Computed values

| Crystal | Symmetry | System | Functional | Result | observed |
|---|---|---|---|---|---|
| Tl2MnSnSe4 | I-42m | - | r2SCAN+rVV10 | volume 27.2 Å³ per atom | - |
| monoclinic SnSi₂O₅ | C2/c, monoclinic | - | DFT-r2SCAN | density 3.81 g/cm³; energy above competing phases 92 meV/atom; cohesive energy 5.87 eV/atom | - |
| triclinic (H₃O)Li₂(HSO₄)(SO₄)·H₂O | P1, triclinic | - | DFT-r2SCAN | magnetic moment 0.00 μB per atom | - |
| monoclinic YLuLi₂O₄ | Pc, monoclinic | - | DFT-HSE06 | formation energy -2.99 eV per atom | - |
| orthorhombic CoSbSe | Pmn2₁, orthorhombic | - | DFT-r2SCAN | calculated band gap 0.00 eV | - |
| tetragonal PdRb₂Se₆ | P4₂/m, tetragonal | - | DFT-HSE06 | calculated least direct gap 1.62 eV | - |
| tetragonal MnBaI₄ | I4₁/amd, tetragonal | - | r2SCAN+U | formation energy -1.43 eV per atom | - |
| orthorhombic PdTi | Cmcm, orthorhombic | - | DFT-r2SCAN | volume 15.8 Å³ per atom | PdTi (Pm-3m): volume = 16.08 Å³/atom (diffraction) |
| monoclinic Lu₃K₂CsO₆ | C2/m, monoclinic | - | HSE06 with spin-orbit coupling | excess of the least direct gap over the band gap with spin-orbit coupling in HSE06 0.18 eV | - |
| cuprite Cu₂O | - | compare: mixture | LDA against the same mixture | energy in LDA above the mixture of its competing phases 28 meV per atom | - |
| rhombohedral YRbS₂ | R3̄m, rhombohedral | - | r2SCAN+rVV10 | energy to give off solid S 4.11 eV per S atom; mass that the first step gives off as S 13.4 % | - |
| monoclinic NiSc₅Si₄ | C2/c, monoclinic | - | DFT-PBE | magnetic moment 0.00 μB per atom | - |
| rhombohedral Ga₂LiKH₈ | R3̄, rhombohedral | - | DFT-HSE06 | calculated least direct gap 6.41 eV | - |
| triclinic NbI₃Br₂ | P1̄, triclinic | - | DFT-HSE06 | calculated least direct gap 1.71 eV | - |
| orthorhombic Au₃LiS₂ | Pccm, orthorhombic | - | r2SCAN+rVV10 | density 8.77 g/cm³; energy above competing phases 3 meV/atom | - |
| orthorhombic ZnNaH₃ | Pbcm, orthorhombic | - | DFT-r2SCAN | mass that the first step gives off as H2 1.19 % | - |
| tetragonal CaBr₂ | I4₁/amd, tetragonal | - | r2SCAN+rVV10 | formation energy -2.26 eV per atom | CaBr2 (Pnnm): formation enthalpy = -682.8 kJ/mol |
| rhombohedral Mg₂CaLi₃N₃ | R3m, rhombohedral | - | DFT-HSE06 | calculated least direct gap 1.56 eV | - |
| hexagonal LuO₂H | P6₃mc, hexagonal | - | r2SCAN+D4 | volume 10.1 Å³ per atom | - |
| orthorhombic Ga₃In | Pmn2₁, orthorhombic | - | DFT-r2SCAN | volume 21.5 Å³ per atom | - |
| Tl2PaUO6 | Fm-3m | - | r2SCAN+U | bulk modulus 148 GPa | - |
| LiScCl2 | P63/mmc | - | r2SCAN+rVV10 | volume 17.1 Å³ per atom | - |
| rhombohedral SnHf₁₄ | R3̄, rhombohedral | - | DFT-r2SCAN | formation energy -0.03 eV per atom | - |
| SrZn2 | P63/mmc | - | DFT-r2SCAN | density 5.44 g/cm³; energy above competing phases 48 meV/atom; cohesive energy 1.78 eV/atom; states at Fermi level 0.49 per eV per atom | - |
| rhombohedral Co₅Li₃O₈ | R3̄m, rhombohedral | - | a learned potential, harmonic, on a structure that the potential relaxed and DFT didn't | lowest optical phonon at Γ (negative if imaginary) by a learned potential 168 cm⁻¹; highest phonon at Γ without the LO shift by a learned potential 661 cm⁻¹; lowest phonon among the waves that double the cell (negative if imaginary) by a learned potential 81 cm⁻¹; most imaginary phonon (negative, or 0 if there is none) by a learned potential 0 cm⁻¹; top of the phonon spectrum by a learned potential 661 cm⁻¹; mean phonon frequency by a learned potential 389 cm⁻¹ | - |
| Cr3TeO8 | Immm | - | r2SCAN+U | largest atomic moment 2.28 μB; magnetisation 0.00 T; lead of parallel spins over the best other order -7.4 meV per magnetic atom | - |
| rhombohedral CuNi₇CoCa₃ | R3m, rhombohedral | - | DFT-r2SCAN | magnetic moment 0.31 μB per atom | - |
| tetragonal FeRb₂Br₅ | I4mm, tetragonal | - | r2SCAN+rVV10 | largest atomic moment 3.79 μB; magnetisation 0.00 T; lead of parallel spins over the best other order -38.5 meV per magnetic atom | - |
| tetragonal AgLaAs₂ | P4/nmm, tetragonal | - | DFT-r2SCAN | magnetic moment 0.00 μB per atom | - |
| Ba2Lu3F13 | C2/m | - | DFT-PBE | magnetic moment 0.00 μB per atom | - |
| hexagonal Cs₂S₂O₆ | P6₃mc, hexagonal | - | DFT-r2SCAN | magnetic moment 0.00 μB per atom | - |
| monoclinic HgRb₂Br₄ | P2₁, monoclinic | - | r2SCAN+rVV10 | bulk modulus 12 GPa | - |